Calculations on CrLi2F6 (space group P42/mnm) (ε_[001] = -0.5%, uniaxial) with PBEsol yield a lattice parameter along the a axis of 4.577 Å, a c of 8.782 Å, a ρ of 3.247 g/cc, a mean nearest-neighbor separation of 1.864 Å, a distance from chromium to the closest atom in its first coordination shell of 1.818 Å and a d_max from Cr to its first coordination shell of 1.836 Å. Calculations on GeSiN2O (space group Cm) (-0.75% isotropic strain within the (001) plane) with PBE yield a lattice parameter along the a axis of 5.628 Å, a lattice parameter b of 9.099 Å, a c of 5.044 Å, a ρ of 3.722 g/cc, a mean nearest-neighbor separation of 1.717 Å and a distance from oxygen to the closest atom in its first coordination shell of 1.641 Å. Calculations on ordered Na0.5Li0.5MgF3 (space group Amm2) with r²SCAN yield a lattice parameter along the a axis of 7.252 Å, a lattice parameter b of 2.940 Å, a c of 9.606 Å, a ρ of 3.122 g/cc, a mean nearest-neighbor separation of 1.999 Å and a distance from sodium to the closest atom in its first coordination shell of 2.239 Å. Calculations on wurtzite InSb (space group P63mc) with r²SCAN yield a lattice parameter along the a axis of 4.624 Å, a c of 7.611 Å, a ρ of 5.574 g/cc, a mean nearest-neighbor separation of 2.837 Å, a distance from antimony to the closest atom in its first coordination shell of 2.837 Å and a d_max from Sb to its first coordination shell of 2.847 Å. Measurements on InSb (F-43m) find a density of 5.78 g/cm³ (300 K). Measurements on InSb (P63mc) find a = 4.571, c = 7.522 Å (nanostructure, X-ray diffraction). With PBE, we obtain for VAg3 (space group Pm-3m) a lattice parameter along the a axis of 4.134 Å, a ρ of 8.801 g/cc, a mean nearest-neighbor separation of 2.923 Å, a distance from silver to the closest atom in its first coordination shell of 2.923 Å and a d_max from Ag to its first coordination shell of 2.923 Å. With PBE, we obtain for NdCo9Ge2 (space group I41/amd) a lattice parameter along the a axis of 9.835 Å and a c of 6.411 Å. With r²SCAN, we obtain for CaZrO3 (space group Cm) (-2.4% biaxial strain in the (010) plane) a lattice parameter along the a axis of 13.75 Å, a lattice parameter b of 3.428 Å, a c of 8.252 Å, a ρ of 4.674 g/cc, a mean nearest-neighbor separation of 2.084 Å and a distance from zirconium to the closest atom in its first coordination shell of 1.935 Å. In experiments on unstrained CaZrO3 (perovskite type, Pnma), the density is 4.621 g/cm³ (X-ray cell volume). With LDA, we obtain for AlLiTe2 (space group R-3m) a lattice parameter along the a axis of 3.953 Å, a c of 20.36 Å, a ρ of 5.228 g/cc and a mean nearest-neighbor separation of 2.807 Å. Calculations on PbSn2Se3 (space group P-3m1) (-4.5% uniaxial strain along [0001]) with PBEsol yield a lattice parameter along the a axis of 4.308 Å, a c of 9.940 Å, a ρ of 7.085 g/cc, a mean nearest-neighbor separation of 2.978 Å, a distance from selenium to the closest atom in its first coordination shell of 2.968 Å and a d_max from Se to its first coordination shell of 3.029 Å. With r²SCAN, we obtain for Ti2AgAl5 (space group P2) a lattice parameter along the a axis of 4.953 Å, a lattice parameter b of 5.583 Å, a c of 4.963 Å, a ρ of 4.323 g/cc, a mean nearest-neighbor separation of 2.759 Å and a β (conventional cell) of 108.7 deg. Calculations on AgAuPdSb (space group R-3m) (under an applied pressure of 5 GPa) with PBE yield a lattice parameter along the a axis of 4.663 Å, a c of 22.98 Å, a ρ of 12.27 g/cc, a mean nearest-neighbor separation of 2.847 Å and an average nearest-neighbor distance at the 8-coordinate Sb site of 2.861 Å. Calculations on Mn3SnC (space group Pm-3m) with PBE yield a lattice parameter along the a axis of 3.895 Å, a ρ of 8.304 g/cc, a mean nearest-neighbor separation of 2.109 Å, a distance from manganese to the closest atom in its first coordination shell of 1.948 Å and a d_max from Mn to its first coordination shell of 1.948 Å. Experimentally, it has a = 3.997 Å (cubic antiperovskite, 300 K, powder XRD). Calculations on Cd4Sc (space group I4/m) with PBEsol yield a lattice parameter along the a axis of 6.744 Å, a c of 4.564 Å, a ρ of 7.913 g/cc and a mean nearest-neighbor separation of 2.958 Å. Calculations on MoSSe (space group Cm) with PBE+D3(BJ) yield a lattice parameter along the a axis of 25.46 Å, a lattice parameter b of 3.212 Å, a c of 5.559 Å, a ρ of 6.188 g/cc, a mean nearest-neighbor separation of 2.441 Å and a β (conventional cell) of 102.2 deg. Calculations on RuNiSi4 (space group C2/m) with PBE yield a lattice parameter along the a axis of 12.56 Å, a lattice parameter b of 3.840 Å, a c of 7.005 Å, a ρ of 5.370 g/cc, a mean nearest-neighbor separation of 2.345 Å and a β (conventional cell) of 95.22 deg. Calculations on half-Heusler NiHfSi with PBEsol yield a lattice parameter along the a axis of 5.720 Å, a ρ of 9.413 g/cc, a mean nearest-neighbor separation of 2.477 Å, a distance from hafnium to the closest atom in its first coordination shell of 2.477 Å and a d_max from Hf to its first coordination shell of 2.477 Å. Calculations on Ru2IrNi (space group P3m1) with PBE yield a lattice parameter along the a axis of 2.707 Å, a c of 8.426 Å, a ρ of 14.07 g/cc and a mean nearest-neighbor separation of 2.597 Å. With PBEsol, we obtain for AuSrSi3 (space group I4mm) (+1.5% isotropic strain within the (001) plane) a lattice parameter along the a axis of 4.446 Å, a c of 9.763 Å, a ρ of 6.349 g/cc, a mean nearest-neighbor separation of 2.654 Å, a distance from silicon to the closest atom in its first coordination shell of 2.493 Å and a d_max from Si to its first coordination shell of 2.531 Å. Measurements on unstrained AuSrSi3 (I4mm) find a = 4.409, c = 9.947 Å. With PBE, we obtain for BiTi8O7 (space group Cmmm) (-1.2% isotropic strain within the (001) plane) a lattice parameter along the a axis of 7.759 Å, a lattice parameter b of 16.72 Å, a c of 3.054 Å, a ρ of 5.902 g/cc, a mean nearest-neighbor separation of 2.063 Å and a distance from titanium to the closest atom in its first coordination shell of 1.967 Å. Calculations on SbNbTe4 (space group P-6m2) with PBE+D3(BJ) yield a lattice parameter along the a axis of 3.684 Å, a c of 14.15 Å, a ρ of 7.237 g/cc, a mean nearest-neighbor separation of 2.914 Å, a distance from antimony to the closest atom in its first coordination shell of 3.028 Å and a d_max from Sb to its first coordination shell of 3.028 Å. Calculations on BiNaS2 (space group R-3m) (-1.5% isotropic strain within the (0001) plane) with PBE yield a lattice parameter along the a axis of 4.008 Å, a c of 20.69 Å, a ρ of 5.127 g/cc, a mean nearest-neighbor separation of 2.863 Å, a distance from sodium to the closest atom in its first coordination shell of 2.933 Å and a d_max from Na to its first coordination shell of 2.933 Å. Calculations on Hf4SO7 (space group P1) (-1% uniaxial strain along [010]) with LDA yield a lattice parameter along the a axis of 5.115 Å, a lattice parameter b of 5.096 Å, a c of 5.342 Å, a ρ of 10.37 g/cc, a mean nearest-neighbor separation of 2.082 Å and a distance from hafnium to the closest atom in its first coordination shell of 1.983 Å. Calculations on ordered ZnSi0.75Ge0.25N2 (space group P1) with r²SCAN yield a lattice parameter along the a axis of 5.066 Å, a lattice parameter b of 5.289 Å, a c of 6.301 Å, a ρ of 5.216 g/cc and a mean nearest-neighbor separation of 1.821 Å. Calculations on GeSb2S4 (space group R3m) (under an applied pressure of 3 GPa) with rVV10 yield a lattice parameter along the a axis of 3.874 Å, a c of 36.75 Å, a ρ of 4.636 g/cc, a mean nearest-neighbor separation of 2.665 Å, a distance from germanium to the closest atom in its first coordination shell of 2.532 Å and a d_max from Ge to its first coordination shell of 2.532 Å.